Benchmark for C9H5N (P-1)

Volume
- experiment: 11.57 Å³/atom (173 K, diffraction)
- experiment: 11.28 Å³/atom (120 K, diffraction)
- calculated, HSE06+D3(BJ): 11.15 Å³/atom
- calculated, r2SCAN+rVV10: 10.73 Å³/atom
- calculated, HSE06+D3: 11.45 Å³/atom
- calculated, PBEsol+D3: 10.21 Å³/atom
- calculated, PET-MAD-S 1.6+D3(BJ) (machine-learned potential): 11.19 Å³/atom
- calculated, PET-OMAD-S+D3(BJ) (machine-learned potential): 10.44 Å³/atom
- calculated, rVV10: 10.84 Å³/atom
- calculated, r2SCAN+D4: 10.96 Å³/atom
- calculated, r2SCAN+D3(BJ): 10.83 Å³/atom